DFT results

| Crystal | Symmetry | Case | Method | Result | lab value |
|---|---|---|---|---|---|
| NaCa2CsCl6 | R3 | - | DD-RSH-CAM | calculated minimum direct band gap 8.714 eV | - |
| ZrZnCu2Se4 | I-42m, No. 121 | - | HSE06 | calculated minimum direct band gap 1.821 eV | - |
| GaAlPAs | R3m | -2% uniaxial strain along [0001] | AM05 | calculated minimum direct band gap 1.141 eV | - |
| B4P2AsSb | Pmm2, No. 25 | - | HSE06@PBE | calculated minimum direct band gap 1.420 eV | - |
| IrLiRb2I6 | P-3m1, No. 164 | at a pressure of 4 GPa | LDA | calculated minimum direct band gap 0.961 eV | - |
| ScGa2Al2N5 | R3m | -0.5% biaxial strain in the (0001) plane | evGW0@r2SCAN | calculated minimum direct band gap 3.986 eV | - |
| GaAl3InCuO8 | R3m, No. 160 | - | r2SCAN | calculated minimum direct band gap 0.183 eV | - |
| SnZrHfSe6 | R3, No. 146 | - | HSE06 | calculated minimum direct band gap 1.303 eV | - |
| LiInCaS3 | C2/m, No. 12 | - | DD-r2SCANH+SOC | calculated minimum direct band gap 3.086 eV | - |
| Al3BP3As | Pmm2, No. 25 | +1.5% (001) biaxial strain, out-of-plane dimension fixed | HSE06 | calculated minimum direct band gap 1.572 eV | - |
| Rb2I2BrCl | Cm, No. 8 | strained +1.12% in shear between [001] and [010] | B1WC | calculated minimum direct band gap 3.052 eV | - |
| Ge2Si | P3m1, No. 156 | - | PBEsol | calculated minimum direct band gap 0.679 eV | - |
| ThCdRb2Se4 | P2/m, No. 10 | - | HSE06 | calculated minimum direct band gap 2.613 eV | - |
| ZnCd3STe3 | R3m, No. 160 | +1.5% (11-20) biaxial strain | HSE06 | calculated minimum direct band gap 1.018 eV; strain-induced change in total energy 3.440 meV atom⁻¹; average in-plane stress (tensile positive) 1.172 GPa | - |
| AgCaSCl | R3m, No. 160 | - | HSE06 | calculated minimum direct band gap 2.845 eV | - |
| ZnCdTl2F6 | P4/mmm, No. 123 | - | HSE06 | calculated minimum direct band gap 5.195 eV; orientationally averaged effective hole mass (harmonic average) 1.704 m₀ | - |
| AgCNS | C2/c, No. 15 | at a pressure of 12 GPa | MN15 | calculated minimum direct band gap 4.934 eV | - |
| ZnCdMg2Se4 | P3m1, No. 156 | - | B1WC | calculated minimum direct band gap 2.243 eV | - |
| 2H-molybdenum ditelluride | P63/mmc, No. 194 | +0.75% [1-100] uniaxial strain | r2SCAN+rVV10 | calculated minimum direct band gap 1.057 eV | unstrained MoTe2 (P63/mmc): smallest direct gap = 1.06 eV (spectroscopic ellipsometry) |
| ZnSb2Te | R3m | - | HISS+SOC | calculated minimum direct band gap 0.334 eV | - |
| Al3PAs2 | P63mc, No. 186 | -3% [1-100] uniaxial strain | HSE06 | calculated minimum direct band gap 2.637 eV | - |
| WLuN3 | Ama2, No. 40 | - | DD-RSH-CAM | calculated minimum direct band gap 3.241 eV | - |
| 2H-chromium disulfide | P63/mmc, No. 194 | - | HSE06+D3 | calculated minimum direct band gap 1.429 eV | - |
| rutile tin dioxide | P42/mnm, No. 136 | +3.6% [001] uniaxial strain, lateral dimensions fixed | r2SCANh | calculated minimum direct band gap 2.100 eV | unstrained SnO2 (rutile, P42/mnm): band gap = 3.8 eV (powder, UV-vis-NIR diffuse reflectance) |